DFT results

formula  symmetry  system  method  remark  volume per atom [Å^3/atom]  measured
Al<sub>6</sub>PAs<sub>3</sub>Sb<sub>2</sub>  P3m1  -  r2SCAN+D4  -  24  -
Au<sub>2</sub>RuAg  I-4m2  -  SevenNet-0 (machine-learned potential)  doubtful: it relaxed to a cell whose proportions differ from the given one's by over 8%  17  -
ordered Ga<sub>0.75</sub>Al<sub>0.25</sub>N  P-43m  -0.8% uniaxial strain along [001]  r2SCAN  -  11  -
AlCs<sub>2</sub>Br<sub>5</sub>  P4/mmm  -  HSE06  -  40  -
ZrNi2Al  P63/mmc  -  LDA  -  14  -
ZrTaV2Ge2  P4mm  -  SG4  -  16  -
NaH2N  P-421m  -1% biaxial strain in the (001) plane  PBEsol+D3(BJ)  -  9  unstrained NaH2N (Fddd): volume 11.79 Å³/atom (diffraction)
Y2ScCu3O6  C2/m  -  r2SCAN  -  14  -